Calculated properties

| compound | symmetry | system | functional | result | experiment |
|---|---|---|---|---|---|
| HgZn₅S₅Se | P3m1 | - | r2SCAN | conduction-band effective mass 0.18 m0 | - |
| ordered Sc₀.₅Ga₀.₅N | P3m1 | -4.5% uniaxial strain along [1-100], other dimensions held | LDA | total energy per atom referenced to zero strain 22.76 meV/atom; uniaxial tensile stress (negative in compression) -13.00 GPa | - |
| Ca₂P₂O₇ | C2/m | - | r2SCAN | average volume per atom 13.1 Å³/atom | Ca2P2O7 (P41): volume 12.27 Å³/atom (diffraction) |
| HfAuAl | Amm2 | - | MACE-MPA-0 (machine-learned potential) | average volume per atom 18.2 Å³/atom | - |
| V2IrC | R3m | +1% uniaxial strain along [11-20] | r2SCAN | D(E) averaged from about 0.2 eV below to about 0.2 eV above EF 0.510 states/eV per atom; mean Fermi speed 3.155 10⁵ m/s; total energy per atom referenced to zero strain 1.601 meV/atom; uniaxial tensile stress (negative in compression) 4.143 GPa | - |
| BaO₄Br₂ | Ccce | - | r²SCAN+D3(BJ)-ATM | average high-frequency dielectric constant 3.236; isotropically averaged refractive index n(λ → ∞) 1.799 | - |
| Y4Ge2N | I4/mmm | - | PBEsol | lowest zone-center optical phonon frequency (negative if imaginary) 96.03 cm^-1 | - |
| InScTi₂Ag₂ | I4mm | - | SevenNet-0 (machine-learned potential) | Debye temperature (elastic) 203.9 K | - |
| cubic perovskite BaNbO₃ | Pm3̄m | - | AM05 | average volume per atom 13.7 Å³/atom | volume 13.18 Å³/atom (diffraction) |
| Ba₂VO₄ | I4/mmm | - | r2SCAN | a-axis lattice constant 4.033 Å; unit-cell parameter c 13.05 Å; ρ 6.095 g/cc; average nearest-neighbor distance ⟨dNN⟩ 2.160 Å; shortest V–neighbor distance in the first coordination shell 1.880 Å; longest V bond length in the first coordination shell 2.017 Å | - |
| Be4Te3Se | Amm2 | +3% biaxial strain in the (010) plane, other dimensions held | r2SCAN | calculated band gap Eg 2.20 eV | - |
| PbCdSn₂Se₄ | Pmmm | - | optB88-vdW | calculated band gap Eg 0.00 eV | - |
| SrCa₂SiCl₂ | Immm | - | rVV10 | bulk modulus B0 30 GPa | - |
| Al2CO | I-42d | -1% uniaxial strain along [100] | r2SCAN | average volume per atom 11.1 Å³/atom | - |
| VTe2 | P-6m2 | -1% biaxial strain in the (0001) plane | LDA | highest spin moment of any atom 1.042 μ_B | - |
| Ca2ZnO3 | Pnma | - | MACE-MPA-0+D3(BJ) (machine-learned potential) | lowest zone-center optical phonon frequency (negative if imaginary) 75.33 cm^-1 | - |